Calculated properties

We ran r2SCAN on SrCaZrTiO6 (P-42c) and found that its calculated band-gap energy is 3.19 eV.

We ran PET-OMAD-S (machine-learned potential) on YSc2Al3N6 (C2/m) and found that its lowest ω_opt(Γ) (< 0 if imaginary) is -196.0 cm^-1.

When unstrained Te (P3121) is measured, the volume is 33.94 Å³/atom (diffraction). We ran LDA on trigonal Te (P3121) (+2% uniaxial strain along [11-20]) and found that its mean atomic volume is 31.2 Å³/atom.

We ran PBE on tetragonal BaTiO3 (+1.2% biaxial strain in the (110) plane) and found that its E_strained − E_unstrained is 2.672 meV atom⁻¹ and its average in-plane normal stress (+ tensile, − compressive) is 2.658 GPa.

We ran PBE on Pt3NiGe2Si2 (Pm) (+1.6% biaxial strain in the (010) plane) and found that its unit cell dimension a is 5.719 Å, its b-axis lattice constant is 3.538 Å, its c-axis length is 6.150 Å, its crystal density is 11.28 g/cm³, its mean NN distance is 2.421 Å and its smallest first-neighbour distance of germanium is 2.451 Å.

When SrCaCr4O8 (Immm) is calculated with PBE+U, the unit cell dimension a is 3.896 Å, the b-axis lattice constant is 8.167 Å and the c-axis length is 11.92 Å.

When Ni4ZnPb (P-6m2) is calculated with PET-OMat-S (machine-learned potential) (remark: without LO-TO splitting), the ω_max(Γ) is 255 cm^-1.

We ran PBE+D3 on GeSiC2 (P-4m2) (-1.5% biaxial strain in the (001) plane) and found that its hole eff. mass (directional harmonic avg.) is 0.425 m_0.

We ran PBEsol on InGa2Al3N6 (P3m1) (-3% uniaxial strain along [0001], other dimensions held) and found that its calculated band-gap energy is 1.37 eV.

In experiments on unstrained NbP (I41md), the highest zone-centre phonon is 391 cm⁻¹ (single crystal, Raman at room temperature). We ran PBE on NbP (I41md) (+3% biaxial strain in the (110) plane, other dimensions held) (remark: without LO-TO splitting) and found that its ω_max(Γ) is 355 cm^-1.

We ran PET-OMAD-S (machine-learned potential) on ZrSn3Se8 (R-3m) and found that its C44 is 19.40 GPa.

When WS3 (Pm-3m) is calculated with PET-MAD-S 1.6 (machine-learned potential), the speed of sound (longitudinal, polycrystalline) is 5.970 km/s, the polycrystalline transverse sound velocity is 2.660 km/s and the Debye characteristic temperature from elastic data is 304.3 K.

As measured, unstrained Ca4Sb2O (I4/mmm) has a volume of 25.53 Å³/atom (diffraction). We ran CHGNet 0.3.0 (machine-learned potential) on anti-Ruddlesden-Popper Ca4Sb2O (I4/mmm) (-0.8% biaxial strain in the (001) plane) and found that its mean atomic volume is 25.5 Å³/atom.

We ran PET-OMat-S (machine-learned potential) on Ba2PbHf3O9 (P4/mmm) (-0.75% biaxial strain in the (110) plane) and found that its mean atomic volume is 14.5 Å³/atom.

We ran HSE06@PBE on an isolated sheet of ZrS2 and found that its VBM depth below vacuum is 7.47 eV.

As measured, unstrained CdTe (F-43m) has a volume of 34.01 Å³/atom (diffraction). When wurtzite CdTe (+1.6% biaxial strain in the (0001) plane) is calculated with SevenNet-l3i5+D3(BJ) (machine-learned potential), the mean atomic volume is 35.4 Å³/atom.